DFT results

δ-Al3Ni2 (P-3m1) | MACE-MPA-0 (machine-learned potential) (remark: without LO-TO splitting) | maximum zone-center phonon frequency (no LO-TO splitting) 361 cm⁻¹
Sr₆STeSe₄ (C2/m), keeping the Ba₆STeSe₄ lattice | PBEsol (remark: without LO-TO splitting) | maximum zone-center phonon frequency (no LO-TO splitting) 157 cm⁻¹
Hg₄SSe₂Te (Pmm2) | MACE-MPA-0 (machine-learned potential) (remark: without LO-TO splitting) | maximum zone-center phonon frequency (no LO-TO splitting) 206 cm⁻¹
InN (F-43m), at p = 7.5 GPa | vdW-DF3-opt2 (remark: without LO-TO splitting) | maximum zone-center phonon frequency (no LO-TO splitting) 482 cm⁻¹; vs experiment: InN (F-43m): highest zone-centre phonon 457 cm⁻¹ (film, Raman scattering)
InGa₂B₂P₅ (R3m) | PET-MAD-S 1.6 (machine-learned potential) (remark: without LO-TO splitting) | maximum zone-center phonon frequency (no LO-TO splitting) 724 cm⁻¹
MgCdS2 (Pmmn) | PBEsol (remark: without LO-TO splitting) | maximum zone-center phonon frequency (no LO-TO splitting) 281 cm⁻¹
YGa₃ (Pm-3m) | PET-OMAD-S (machine-learned potential) (remark: without LO-TO splitting) | maximum zone-center phonon frequency (no LO-TO splitting) 203 cm⁻¹
Na2NiZnO4 (P2/m), -1.2% uniaxial strain along [100] | HSE06 (remark: without LO-TO splitting) | maximum zone-center phonon frequency (no LO-TO splitting) 596 cm⁻¹
Hg2SSe (Pmc21) | PET-OMat-S+D3(BJ) (machine-learned potential) (remark: without LO-TO splitting) | maximum zone-center phonon frequency (no LO-TO splitting) 254 cm⁻¹
HfCuPd₃Zn (R3m), keeping the HfMn₃CuZn lattice | PBEsol (remark: without LO-TO splitting) | maximum zone-center phonon frequency (no LO-TO splitting) 545 cm⁻¹
KBeSb (P-6m2) | PBEsol (remark: without LO-TO splitting) | maximum zone-center phonon frequency (no LO-TO splitting) 509 cm⁻¹
Hf2Nb2CN2 (Imm2) | r2SCAN (remark: without LO-TO splitting) | maximum zone-center phonon frequency (no LO-TO splitting) 619 cm⁻¹
GeSb₄Se₇ (P-3m1), +1.5% shear deformation between [1-100] and [0001] | optPBE-vdW (remark: without LO-TO splitting) | maximum zone-center phonon frequency (no LO-TO splitting) 199 cm⁻¹
Ir5Cu (P4/mmm) | PBEsol (remark: without LO-TO splitting) | maximum zone-center phonon frequency (no LO-TO splitting) 241 cm⁻¹
Cd₄PbS₄Se (R3m) | r2SCAN (remark: without LO-TO splitting) | maximum zone-center phonon frequency (no LO-TO splitting) 299 cm⁻¹
orthorhombic Sb₂Se₃, -2% biaxial strain parallel to (100) | HSE06+D3 (remark: without LO-TO splitting) | maximum zone-center phonon frequency (no LO-TO splitting) 242 cm⁻¹; vs experiment: unstrained Sb2Se3 (orthorhombic Pbnm, Pnma): highest zone-centre phonon 213.3 cm⁻¹ (single crystal, Raman spectroscopy)